Calculated properties

ZrTiO4 (P2/c), -1% biaxial strain in the (010) plane
functional: HSE06
calculated min. direct gap: 4.428 eV
measured: unstrained ZrTiO4 (alloy, Pbcn): band gap = 3.65 eV (diffuse reflectance at room temperature)